Simulation summary

1. rhombohedral ordered In0.5Ga0.5S0.5Se0.5 (R3m), two-dimensional (2D) nanosheet, 2-layer: GGA-PBE theoretical smallest valence-to-conduction band gap at the same k-point 1.275 eV
2. hexagonal InTe (P6_3/mmc), two-dimensional (2D) nanosheet, 3-layer: PBE+D2 theoretical smallest valence-to-conduction band gap at the same k-point 0.817 eV [experiment: InTe (P63/mmc): band gap = 2.1 eV (film, 1 layer, scanning tunnelling spectroscopy)]
3. wurtzite CdO, (10-10) surface, 15.5 Å thick: HSE theoretical smallest valence-to-conduction band gap at the same k-point 1.166 eV [experiment: bulk CdO (rocksalt, Fm-3m): smallest direct gap = 2.3 eV (optical band gap)]
4. tetragonal H4K2Pt (I4/mmm), (100) surface, 11.4 Å thick: PBE0@PBE theoretical smallest valence-to-conduction band gap at the same k-point 4.626 eV
5. CsCdBr3 (P63/mmc): HSE06@PBE theoretical smallest valence-to-conduction band gap at the same k-point 3.959 eV [experiment: optical gap = 4.1 eV (experimental value quoted from earlier work)]
6. monoclinic PtS4Sn (C2/m): GGA-PBE theoretical smallest valence-to-conduction band gap at the same k-point 1.365 eV
7. HfZrO4 (C2/m): HSE06@PBE theoretical smallest valence-to-conduction band gap at the same k-point 6.240 eV
8. Sb2Se3 (Pnma): RPBE+D3(BJ) theoretical smallest valence-to-conduction band gap at the same k-point 0.846 eV [experiment: smallest direct gap = 1.22 eV]
9. tetragonal ordered ZnS0.8Te0.2 (I-4m2), (100) surface, 7.9 Å thick: GGA-PBE theoretical smallest valence-to-conduction band gap at the same k-point 1.372 eV
10. InGaO3 (R3c): GGA-PBEsol theoretical smallest valence-to-conduction band gap at the same k-point 1.743 eV [experiment: InGaO3 (β-Ga2O3 type, C2/m): band gap = 3.3 eV (approximate)]
11. trigonal ordered Cd0.5Zn0.5S (P3m1): AM05 theoretical smallest valence-to-conduction band gap at the same k-point 1.455 eV
12. orthorhombic ordered CdS0.2Se0.8 (Imm2): PBE+D3(BJ) theoretical smallest valence-to-conduction band gap at the same k-point 0.754 eV
13. orthorhombic ordered ZnS0.4Se0.4Te0.2 (Imm2): r²SCAN theoretical smallest valence-to-conduction band gap at the same k-point 1.646 eV
14. B1 GaN: HSE theoretical smallest valence-to-conduction band gap at the same k-point 3.623 eV [experiment: GaN (wurtzite, P63mc): band gap = 3.4 eV (optical)]
15. monoclinic N5Sc4Y (C2/m), (100) surface, 9.4 Å thick: HSE theoretical smallest valence-to-conduction band gap at the same k-point 1.531 eV
16. orthorhombic IIn (Cmcm), (001) surface, 4.7 Å thick: LDA theoretical smallest valence-to-conduction band gap at the same k-point 2.019 eV